First-principles data

Crystal  Space group  System  Theory  Remark  Result  lab value
SrZnO2  P3121  -  DFT (PBEsol)  -  volume 15.0 Å³ per atom  SrZnO2 (Pnma): volume = 13.90 Å³/atom (diffraction)
NaCuHgSnSe4  I-4  -1.2% biaxial strain in the (110) plane  r2SCAN meta-GGA  -  lowest optical phonon at the zone centre (negative if imaginary) 29.85 cm⁻¹  -
LuCN2F  Cmcm  -  DFT-LDA  -  lowest optical phonon at the zone centre (negative if imaginary) 104.1 cm⁻¹  -
W8Al3B  P422  -  MS1  -  volume 14.4 Å³ per atom  -
Cd2Hg2SeTe3  P3m1  -  HSE06 hybrid DFT  doubtful: the gap is so narrow that the bands may be inverted  hole mass (harmonic mean over directions) 0.096 m_e  -
ZrWSn2Se3S5  P1  -  DFT (PBEsol)  -  elastic Debye temperature 218.8 K  -
SrCaAuBi  F-43m  -  BEEF-vdW  -  volume 31.0 Å³ per atom  -
chalcopyrite-type NaPN2  -  -  SCAN  -  computed smallest direct gap 5.360 eV  -
SrSiP  P4/nmm  -  HSE06 hybrid DFT  without LO-TO splitting  highest zone-center phonon frequency 544 cm⁻¹  -
ZrPdAg  P4/nmm  -  DFT (PBEsol)  -  resistivity times mean free path, ρλ (in the basal plane) 12.44 10⁻¹⁶ Ω m²; resistivity times mean free path, ρλ (along c) 19.67 10⁻¹⁶ Ω m²; Poisson's ratio (Hill average) 0.350  -
In3BP2Sb2  Cm  -  r2SCAN meta-GGA  -  density 5.323 g/cm³; mean distance to the nearest neighbour 2.406 Å; lattice constant a 13.98 Å; lattice constant b 4.078 Å; lattice constant c 7.328 Å; β of the conventional cell 99.49 °  -
SrTiN2  I-42d  -  r²SCAN-L  -  volume 15.6 Å³ per atom  -
YRuAl  P-6m2  -  DFT (PBEsol)  -  bulk modulus 108 GPa  -
BaTi2O5  Pmmn  -  r2SCAN meta-GGA  -  hole mass (harmonic mean over directions) 2.030 m_e  -
AsTeBr  P63mc  on the lattice of AsSeBr  HSE06+D3(BJ)  -  computed band gap 0.94 eV  -
ScIrPtSn  I-4m2  -  PET-MAD-S 1.6 (machine-learned potential)  -  lowest optical phonon at the zone centre (negative if imaginary) 93.08 cm⁻¹  -